Calculated properties

S₂Si (space group I4₁/acd) was studied in r2SCAN+rVV10, where its formation energy equals -0.75 eV per atom. When S2Si (Ibam) is measured, the formation enthalpy is -250.6 kJ/mol, or -0.8658 eV/atom (298 K). Within DFT-r2SCAN, BiCa₂Ge₂LaO₉ (space group P2₁/c) is found to have a formation energy of -2.53 eV per atom. Within DFT-r2SCAN, scheelite-type LuO₄V is found to have a bulk modulus of 166 GPa. In experiments on LuO4V (I41/amd), the bulk modulus is 147 GPa (powder, high-pressure X-ray diffraction in methanol-ethanol). AcO₄Ta (space group P2₁/c) was studied in Slack's formula on r2SCAN's elastic constants, where its lattice thermal conductivity at 300 K by Slack's formula equals 1.4 W/(m K). BeSnO3 (space group Cmcm) was studied in DD-RSH-CAM with spin-orbit coupling, where its computed excess of the least direct gap over the band gap by DD-RSH-CAM equals 0.10 eV. AlN₈Si₂Ti₄ (space group R3m) (wavelength: 555, thickness: 200) was studied in DFT-PBEsol, where its redness a* equals -2, its yellowness b* equals -10, its chroma C* equals 10, its share of sunlight that a flat surface absorbs equals 51 %, its transmittance of daylight through a film 200 nm thick equals 4 % and its width of the hyperbolic range of photon energy equals 0.54 eV. Al₇Sb₉ (space group F4̄3m) was studied in r2SCAN+rVV10, where its volume equals 30.3 Å³ per atom. Be₄Pd₂SSe₅ (space group P4̄m2) was studied in DFT-r2SCAN, where its formation energy equals -0.77 eV per atom. Ge₂MgNi₃ (space group P6mm) was studied in DFT-PBEsol, where its formation energy equals -0.36 eV per atom. The (001) surface of TaSiAs (space group P4/nmm) was studied in DFT-r2SCAN, where its work function equals 5.21 eV. Within r2SCANh, GeO₆TiW (space group Cc) is found to have a computed band gap of 2.01 eV. Ag3Ge5P6 (space group I-43m) (temperature: 900, bands: hse06, carriers: electrons, doping: 19) was studied in strained cells' levels (r2SCAN, without spin-orbit coupling), where its electrons' deformation potential equals 1.8 eV. Within r2SCAN+U, O₇Ti₄ (space group P1) (gap: own, wavelength: 589, thickness: 30) is found to have a computed height of the onset of absorption above the band gap of 0.05 eV, a computed Kane energy of the transition across the least direct gap of 0.01 eV, a refractive index at 589 nm of 2.07 and a birefringence at 589 nm of 0.653. Within DFT-r2SCAN, C₃Ca₂MgO₉ (space group C2) is found to have a bulk modulus of 78 GPa. Within DFT-r2SCAN, the (001) facet of Hf₄OScTc₃ (space group P4/mmm) is found to have a surface energy of 1.34 J/m². SrTe₄Y₃ (space group R3̄m) was studied in r2SCAN, from the optical spectrum, where its plasma energy of the free electrons equals 3.95 eV.